Formula, Space group, Case, expt., Functional, Remark, Result
cubic perovskite KTO, -, -, -, PBE0, the highest of several, LO phonon frequency at Γ 808 cm-1
CsTa3O6(SeO3)2, P-3m1, -, "volume 15.47 Å³/atom (293 K, diffraction)", HSE06, -, volume per atom 16.1 Å3/atom
β-gallium(II) sulfide, P6_3/mmc, -, refractive index 2.715 (at 633 nm), B3LYP, "it relaxed far from the starting structure; of the electrons alone, at long wavelengths", optical refractive index 1.95; birefringence magnitude 0.647
Gd2CuO4 (gadolinium cuprate), I4/mmm, using the r²SCAN-relaxed structure, "electronic permittivity 5.9 (single crystal, in the basal plane, 300 K, infrared reflectance)", r2SCAN with independent particles and r2SCAN's gap, -, high-frequency dielectric constant ε_∞ 7.40
manganese(II) titanate-I, -, -, volume 10.89 Å³/atom (diffraction), RPBE, -, volume per atom 11.3 Å3/atom
Heusler Pd2HfAl, Fm-3m, -, -, "PET-OMat (a learned potential that was trained on PBE), at its own relaxed structure and not DFT's", -, heat of formation -0.82 eV atom⁻¹
orthorhombic thulium orthoferrite, -, -, -, revPBE, "of the electrons alone, at long wavelengths", optical refractive index 3.25; birefringence magnitude 0.192
tetragonal bismuth chloride oxide, -, -, -, RPBE, it relaxed far from the starting structure; the highest of several in any direction, LO phonon frequency at Γ 500 cm-1